When barium silicide (BaSi₂) (#191) (uniaxial [11̄00] strain of +1%) is calculated with AM05, the computed band gap is 0.0 eV. When unstrained BaSi2 (orthorhombic BaSi2 type, Pnma) is measured, the band gap is 1.3 eV (300 K, indirect).

When rock-salt MgO (+2.4% biaxial (111) strain at constant perpendicular cell length) is calculated with GW (G0W0 from PBE), the computed band gap is 6.2 eV. Experimentally, unstrained MgO (magnesia, Fm-3m) has a band gap of 7.8 eV.

When GeSi₅C₅Sn (#146) (+2% (0001) biaxial strain) is calculated with PBEsol, the computed band gap is 1.4 eV.

When GaAl3O6 (R3) is calculated with HSE06@PBE, the computed band gap is 6.4 eV. When GaAl3O6 (alloy, R-3c) is measured, the band gap is 7.88 eV (film, XPS energy-loss onset).

We ran HSEsol on copper gallium sulfide (CuGaS₂) (#40) and found that its computed band gap is 0.6 eV. Experimentally, CuGaS2 (chalcopyrite, I-42d) has a band gap of 2.38 eV (298 K).

When MoOSe (#198) is calculated with HSE06, the computed band gap is 0.0 eV.

We ran r2SCAN on indium telluride (InTe) (#187) (+1.5% biaxial (0001) strain at constant perpendicular cell length) and found that its computed band gap is 0.4 eV. In experiments on unstrained InTe (I4/mcm), the band gap is 0.22 eV (polycrystal, optical absorption).

When nickel selenide (NiSe) (#160) is calculated with optB86b-vdW, the computed band gap is 0.0 eV.